Simulation summary

compound  space group  case  functional  remark  result
Be2Ge2AsP3(101) surface  No. 5  -  r2SCAN  -  surface energy 1.13 J/m²
Mg3SrSiN4  No. 88  -  an estimate of Ce³⁺'s light (r²SCAN+U ΔSCF and a learned potential's force constants, scaled to measurement)  -  estimated energy of Ce³⁺'s 5d-4f emission 2.31 eV
TlLa3O(110) surface  No. 221  -  r²SCAN+rVV10  -  surface energy 1.27 J/m²
Be2AgTi2(221) surface  No. 127  -  r2SCAN  -  work function 3.90 eV
NbPd9Cd2  P4/mmm  -  r2SCAN  -  volume 15.7 Å³ per atom
Y2Dy3S7  No. 12  -  r2SCAN  -  energy of formation -2.40 eV per atom
NiGeO3(10-14) surface  No. 148  -  r²SCAN+U  -  surface energy 1.34 J/m²
CrB4  Pnnm  -  r²SCAN+rVV10  -  elongation of the equilibrium shape 1.17; flatness of the equilibrium shape 1.2; share of the equilibrium shape on its main form of face 45 %; mean surface energy of the equilibrium shape 3.301 J/m²; formation energy of a 5 nm particle -0.086 eV per atom; sphericity of the equilibrium shape 0.91
Zn2GeS4  I-42m  -  QSGW  -  calculated band gap 4.54 eV
HgAg2SiTe4  No. 121  Au substitutional on Ag  the study of a defect (r²SCAN+rVV10, against HSE06's band edges)  -  defect's formation energy in mid-gap, under the growth that favours it 0.43 eV
Cu4Nd3Ge4  No. 71  -  r2SCAN  -  shear modulus 60 GPa; Young's modulus 149 GPa
Ta2N  P-31m  (21-31) surface  r²SCAN+rVV10  -  surface energy 3.16 J/m²
Sn7Ti8ZnF48  No. 225  -  PBE0  -  density 3.01 g/cm³; energy above competing phases 28 meV/atom
Nd5Sb4Te  No. 87  -  r²SCAN+rVV10  -  density 6.88 g/cm³; energy above competing phases 1 meV/atom; states at Fermi level 0.22 per eV per atom
Cd3BeS4  I-42m  -  the study of doping limits (r²SCAN+rVV10, against HSE06's band edges)  -  n-type doping limit below the conduction-band bottom -0.28 eV; p-type doping limit above the valence-band top 0.00 eV
TaHoN2  No. 166  -  r2SCAN  -  energy of formation -1.61 eV per atom
Mn5Mg4Te3O18(110) surface  No. 2  -  r²SCAN+U  may be polar  surface energy 1.12 J/m²
Fe5Ga3Ge2  Cmcm  -  r2SCAN  -  largest atomic moment 2.51 μB; magnetisation 0.00 T; size of the spin polarisation at Fermi level 0.00 %; lead of parallel spins over the best other order -13 meV per magnetic atom
GaNiY  No. 62  -  r2SCAN  -  volume 17.8 Å³ per atom
Al5NiY(001) surface  No. 123  -  RPBE  -  adsorption energy of H by RPBE -0.17 eV
W7RuS16  No. 38  -  HSE06+D3  -  net moment 0.00 μB per atom
Fe8Al2Si  C2/m  -  PBEsol  -  largest atomic moment 2.07 μB; magnetisation 0.00 T; size of the spin polarisation at Fermi level 0.00 %; lead of parallel spins over the best other order -23 meV per magnetic atom
Y5Fe2Te2  Cmcm  -  r2SCAN  -  density 5.82 g/cm³; energy above competing phases 17 meV/atom; cohesive energy 4.53 eV/atom; states at Fermi level 0.41 per eV per atom
AgMg2InSe4  Pmn21  -  r²SCAN+rVV10  -  density 4.54 g/cm³; energy above competing phases 18 meV/atom; cohesive energy 3.50 eV/atom
cubic Laves phase Ru2La  -  compare: mixture  PBEsol against the same mixture relaxed again  -  energy in PBEsol above the mixture of its competing phases 14 meV per atom
VMo2  C2/m  -  r2SCAN  -  bulk modulus 249 GPa
ordered Ge0.875Si0.125(210) surface  No. 215  -  r2SCAN  -  surface energy 1.21 J/m²
ZnIn2SnP4  I-42m  start: r²SCAN  G0W0@r²SCAN  -  least direct gap by G0W0 from r2SCAN 1.47 eV; excess of the least direct gap over the band gap by G0W0 from r2SCAN 0.00 eV
Sc3SbTe3  P21/m  -  r²SCAN+rVV10  -  bulk modulus 47 GPa
CuHg2AlTe4  Pmn21  (110) surface, another cut  r2SCAN  -  surface energy 0.24 J/m²
Ga5Ni2La  No. 71  -  r2SCAN  -  volume 16.8 Å³ per atom
Ga5Ag2Mg4(10-1) surface  No. 10  -  r2SCAN  -  surface energy 0.77 J/m²